1. molybdenum tungsten iron arsenide MoWFe2As4 (Pm, No. 6): PBEsol+DMFT theoretical bandgap energy 0.00 eV
2. Ti2MnPt2CoAl2 (P-4m2, No. 115): PET-OMat-S (machine-learned potential) Voigt–Reuss–Hill shear modulus 75.37 GPa, E_VRH 198.1 GPa, elastic constant C11 292.1 GPa, elastic constant C12 93.13 GPa, elastic constant C13 146.6 GPa, elastic constant C33 245.3 GPa
3. tungsten molybdenum sulfide WMoS4 (Cm, No. 8): rev-vdW-DF2 volume per atom 17.9 Å3/atom
4. tantalum cobalt selenide TaCoSe5 (Cmcm, No. 63), using the TaCoTe5 cell parameters: LDA (remark: doubtful: the cells may be in different spin or electronic states, so their differences needn't come from the stated change) electronic DOS in a window of about ±0.4 eV centered on the Fermi energy 0.680 states/eV per atom
5. AlI2Br (C2/m): TPSSh theoretical bandgap energy 4.26 eV
6. Cu2MnGeS4 (I-42m, No. 121), biaxially strained by +2% in the (001) plane, cell otherwise fixed: HSE06 magnetic moment 0.62 Bohr magnetons per atom
7. Rh3Au (Pm-3m): LDA formation energy from the elements 0.22 eV atom⁻¹
8. CaCuAl4Ge2 (R-3m): r2SCAN electronic DOS in a window of about ±0.2 eV centered on the Fermi energy 0.194 states/eV per atom
9. CdTe (P63/mmc), at 4 GPa: PBEsol optical reflectivity at a wavelength of 589 nm 32.28 %, refractive index at a wavelength of 589 nm 3.546, optical extinction coefficient at a wavelength of 589 nm 0.528, refractive index at a wavelength of 193 nm 1.416, optical extinction coefficient at a wavelength of 193 nm 2.122 [experiment: CdTe (zincblende, F-43m) at ambient pressure: refractive index = 2.8 (300 K)]
10. gallium bromide GaBr2 (P-3m1, No. 164): HSE06 theoretical bandgap energy 0.00 eV
11. indium aluminum gallium arsenide In6AlGaAs8 (Amm2, No. 38): PBEsol volume per atom 26.8 Å3/atom
12. Sr2ZnO2I2 (C2/m, No. 12): RS-DDH theoretical smallest direct gap 5.194 eV
13. strontium lead telluride SrPb2Te3 (P-3m1, No. 164), using the SrSn2Te3 cell parameters: r2SCAN incompressibility 48 GPa
14. Al5P2AsSb2 (Cm, No. 8): r2SCAN (remark: doubtful) electron effective mass m* 0.32 m₀
15. Mg2Sb2O7 (C2/m, No. 12): r2SCAN (remark: without LO-TO splitting) maximum zone-center phonon frequency (no LO-TO splitting) 967 cm-1
16. Cd7BeS6Se2 (P3m1), -1% biaxial strain in the (11-20) plane: PBEsol theoretical smallest direct gap 0.678 eV
17. intermetallic HgSnBi2 (Fm-3m, No. 225): HSE06 formation energy from the elements 0.14 eV atom⁻¹
18. silver chromium gallium oxide Ag2CrGaO4 (C2/m, No. 12): PBEsol magnetic moment 0.00 Bohr magnetons per atom
19. HgScAu (P-62m): r²SCAN+SOC volume per atom 19.8 Å3/atom
20. O′3-type Na3SbCo2O6, up-up-down magnetic order: AM05 electronic DOS in a window of about ±0.4 eV centered on the Fermi energy 0.457 states/eV per atom, DOS spin polarization near E_F -32.65 %, highest spin magnetic moment among all atomic sites 2.494 Bohr magnetons, ΔE with respect to the parallel-spin start -0.435 meV per Co atom [experiment: Na3SbCo2O6 (C2/m): ordered moment = 1.79 μB (for Co, 1.5 K, neutron powder diffraction)]
21. Ag2C2N2TeSe (P3m1, No. 156): r2SCAN theoretical smallest direct gap 1.553 eV
22. iridium silicide Ir3Si2 (P-3m1, No. 164), (0001) biaxial strain, ε = +1%: HSE06 electronic DOS in a window of about ±0.2 eV centered on the Fermi energy 0.168 states/eV per atom
23. mu-Nb7Ni6, under an applied pressure of 20 GPa: r2SCAN volume per atom 13.2 Å3/atom
24. PbMg3SeTe3 (Pmm2, No. 25): PBEsol static ε_r 9.5
25. barium iridium oxide Ba3IrO6 (Fm-3m, No. 225): MACE-MPA-0 (machine-learned potential) volume per atom 17.8 Å3/atom
26. HfTi2PdNi3P4 (Pm, No. 6): HSE03 theoretical bandgap energy 0.00 eV
27. Ti4InN2S (P-6m2, No. 187), biaxially strained by +2.4% in the (11-20) plane, cell otherwise fixed: WC electronic DOS in a window of about ±0.2 eV centered on the Fermi energy 0.574 states/eV per atom
28. BaLuTe2F (P4/mmm, No. 123): PBEsol Voigt–Reuss–Hill shear modulus 29.86 GPa, E_VRH 75.28 GPa, elastic constant C11 111.5 GPa, elastic constant C12 25.44 GPa, elastic constant C13 13.80 GPa
29. intermetallic Ti2Mo8AlNi (P-1, No. 2), under an applied pressure of 3 GPa: HSE06 volume per atom 14.9 Å3/atom
30. barium indium oxide Ba3In2O6 (I4/mmm, No. 139), uniaxial strain ∥ [100]: +1.5%: r2SCAN unit-cell edge length c 21.63 angstrom, density ρ 6.371 g/cm3, mean nearest-neighbour distance 2.255 angstrom, minimum first-shell distance around Ba 2.557 angstrom, longest Ba bond length in the first coordination shell 2.794 angstrom, average lateral strain -0.580 % [experiment: unstrained Ba3In2O6 (I4/mmm): a = 4.187, c = 21.704 Å (diffraction)]
31. strontium lead telluride Sr4PbTe5 (I4/mmm, No. 139): r2SCAN electron effective mass m* 0.19 m₀
32. calcium aluminum gallium nitride Ca2AlGaN2 (I-4m2, No. 119): r²SCAN-L (remark: doubtful) electronic DOS in a window of about ±0.4 eV centered on the Fermi energy 0.167 states/eV per atom